## cubic antiperovskite potassium auride oxide
HSE06@PBE results
calculated band gap: 1.83 eV

## corundum-type indium sulphide(0001) slab, 8.8 Å thick film
PBE0@PBE results
calculated band gap: 3.40 eV
lab value: bulk In2S3 (β, I41/amd): band gap 2.0 eV

## Mo3WS8, sheet
HSEsol results
calculated band gap: 2.17 eV

## Zr2GeSiO8 in I-4
HSE06@PBE results
calculated band gap: 5.99 eV

## ε-gallium(II) selenide
PBEsol+D3(BJ) results
calculated band gap: 0.69 eV
lab value: band gap 2.01 eV (hexagonal layered, 300 K, photoluminescence)

## Sn4Ge3(001) slab in C2/m, 18.4 Å thick film
r²SCAN results
calculated band gap: 0.00 eV

## ordered SnSe1.25S0.75 in Cm
PW91 results
calculated band gap: 0.40 eV

## lead(II) selenide, (110)-oriented film, approximately 13 Å thick
HSE06@PBE results
calculated band gap: 1.37 eV

## beta-trisilicon tetranitride in P63/m
GGA-PBEsol results
calculated band gap: 4.19 eV
lab value: Si3N4 (amorphous): band gap 5.0 eV (298 K)

## Sn2SiGeSe8, isolated sheet
PBEsol+D3(BJ) results
remark: doubtful: the gap is so narrow that the bands may be crossed or inverted
calculated band gap: 0.14 eV

## ordered In0.2Ga0.8P(010) slab in Cm, 3.9 Å thick film
HSE06@PBE results
calculated band gap: 2.57 eV

## WTa(100) slab in Cmmm, 6.4 Å thick film
r²SCAN results
calculated band gap: 0.00 eV

## Cu3Sn in Pmmn, (100) surface, 4.3 Å film
revPBE results
calculated band gap: 0.00 eV
lab value: bulk Cu3Sn (phase not stated): band gap 0 eV (a metal, no gap)

## fcc magnesium metal(311) slab, 6.8 Å thick film
GGA-PBEsol results
calculated band gap: 0.00 eV
lab value: bulk Mg (phase not stated): band gap 0 eV (a metal, no gap)

## CsTlP2S6 in Imm2, (100) surface, 14.2 Å film
GGA-PBE results
calculated band gap: 1.66 eV

## lithium metatantalate in P4/mbm
PBE0 results
remark: doubtful: the step to a band edge, which was taken from another method's bands, may not hold here
calculated band gap: 4.61 eV
lab value: LiTaO3 (R3c): band gap 4.5 eV (UV absorption edge)